How well do first-principles methods describe C4H4Al2Br6N2 (P21/c)?

Volume: calculated: r²SCAN+rVV10 20.09 Å³/atom | lab: 20.47 Å³/atom (123 K, diffraction)